First-principles data

1. Sr-Zn compound SrZn₅ in P6/mmm, In substitutional on Zn (6-fold site), 1/30 substitution: PBEsol density of states within about 0.4 eV of the Fermi level 0.366 states/eV per atom
2. strontium magnesium germanide SrMgGe in Pnma, (001) surface plane, 8.5 Å thick film: HISS ionization potential 2.52 eV
3. CoCu3Ni in Cm: r2SCAN+rVV10 magnetic moment 0.46 μB/atom
4. titanium nitride Ti₄N₃ in R-3m, (11-20) surface plane, 7.4 Å thick film: r2SCAN surface energy 2.85 J/m2
5. Ta-Nb compound Ta₆Nb₅ in C2/m, (100) surface plane, 5.9 Å thick film: HISS (remark: doubtful: it includes the strain energy of another functional's geometry) surface energy 2.90 J/m2
6. TeO3 in P6322: HSE06 theoretical widest gap near the Fermi level 1.796 eV, theoretical gap between filled and empty levels 1.796 eV [experimental value: TeO3 (VF3-type rhombohedral (phase I, beta-TeO3), R-3c): band gap = 3.25 eV (powder)]
7. YRu4P2 in P42/mnm, Os substituting for Ru, 1 in 16: r2SCAN substitution energy 0.42 eV
8. MoFeRh14 in P4/mmm: optPBE-vdW density of states within about 0.4 eV of the Fermi level 1.240 states/eV per atom, spin polarisation near the Fermi level 2.96 %, largest spin moment on one atom 2.900 μB